First-principles data

ordered MoGe₀.₅Si₁.₅ in P4mm, No. 99 by DFT (PBE) -> mean atomic volume 14.0 A^3/atom
Al2 As1 In1 P2 in I-4m2, No. 119, (001) in-plane biaxial strain of -3% by PET-OMAD-S (machine-learned potential) -> mean atomic volume 22.1 A^3/atom
silicon(IV) oxide (SiO₂) in Cc, No. 9, under an applied pressure of 6 GPa by non-SCC DFTB (tight binding) -> mean atomic volume 11.7 A^3/atom; vs measured: SiO2 (Cc) at ambient pressure: volume = 14.74 Å³/atom (diffraction)
defect chalcopyrite HgGa2Se4 in I-4 by r2SCAN+D3(BJ) -> mean atomic volume 25.7 A^3/atom
HfWC in P3m1 by DFT (PBE) -> mean atomic volume 14.1 A^3/atom
titanium(II) hydride (TiH₂) in P4₂/mnm, No. 136 by PET-OMAD-S (machine-learned potential) (remark: doubtful: it relaxed to a cell whose proportions differ from the given one's by over 8%) -> mean atomic volume 7.7 A^3/atom; vs measured: TiH2 (Fm-3m): volume = 7.25 Å³/atom (diffraction)
zinc-blende aluminum monophosphide in F-43m, No. 216 by WC -> mean atomic volume 20.5 A^3/atom
A15 Mo₃Ga by r2SCAN meta-GGA -> mean atomic volume 15.1 A^3/atom; vs measured: volume = 15.06 Å³/atom (30 K, diffraction)
rock-salt PbSe in Fm-3m, at 8 GPa by SCAN -> mean atomic volume 25.9 A^3/atom; vs measured: PbSe (Fm-3m) at ambient pressure: volume = 28.67 Å³/atom (298 K, diffraction)
Ag1 Ir2 Ti1 in P4/mmm, No. 123 by r2SCAN meta-GGA -> mean atomic volume 14.9 A^3/atom
SbAl3As4 in P-43m by GFN1-xTB (tight binding) -> mean atomic volume 23.7 A^3/atom
Zr2Ni in I4/mcm by r2SCAN meta-GGA -> mean atomic volume 18.3 A^3/atom; vs measured: volume = 18.47 Å³/atom (diffraction)
titanium(II) chloride (TiCl₂) in Fm-3m, No. 225 by r2SCAN meta-GGA -> mean atomic volume 20.5 A^3/atom
3C-carborundum in F-43m, No. 216 by DFT-LDA -> mean atomic volume 10.2 A^3/atom; vs measured: volume = 10.35 Å³/atom (diffraction)
Ga3 Pt2 in P-3m1, No. 164 by SevenNet-0 (machine-learned potential) (remark: doubtful: it relaxed to a cell whose proportions differ from the given one's by over 8%) -> mean atomic volume 17.0 A^3/atom; vs measured: volume = 15.95 Å³/atom (diffraction)
hcp elemental magnesium by PET-MAD-S 1.6 (machine-learned potential) -> mean atomic volume 22.8 A^3/atom; vs measured: volume = 23.24 Å³/atom (diffraction)
Al1 Li1 Si1 in F-43m, No. 216, (110) in-plane biaxial strain of -2% by PBEsol+D3(BJ) -> mean atomic volume 16.0 A^3/atom; vs measured: unstrained Al1 Li1 Si1 (F-43m): volume = 17.38 Å³/atom (diffraction)
CsCl-type ScAl by r2SCAN meta-GGA -> mean atomic volume 19.1 A^3/atom
Au2 Cu1 In1 in P3m1, No. 156 by DFT-LDA -> mean atomic volume 16.6 A^3/atom
zinc-blende ZnSe, (001) in-plane biaxial strain of +1.6% by DFT (PBE) -> mean atomic volume 23.9 A^3/atom; vs measured: unstrained ZnSe (F-43m): volume = 22.55 Å³/atom (diffraction)
K1 Li1 Te1 in P4/nmm, No. 129 by r2SCAN+D3(BJ) -> mean atomic volume 29.1 A^3/atom; vs measured: volume = 30.12 Å³/atom (diffraction)
zinc-blende Si₀.₅Ge₀.₅ by DFT (PBEsol) -> mean atomic volume 21.2 A^3/atom
fluorite-type platinum dialuminide in Fm-3m, No. 225, (110) in-plane biaxial strain of +2.4% by r2SCAN meta-GGA -> mean atomic volume 17.4 A^3/atom; vs measured: unstrained PtAl2 (Fm-3m): volume = 17.20 Å³/atom (diffraction)
antimony monoiodide (SbI) in P6₃/mmc, No. 194 by DFT (PBE) -> mean atomic volume 31.8 A^3/atom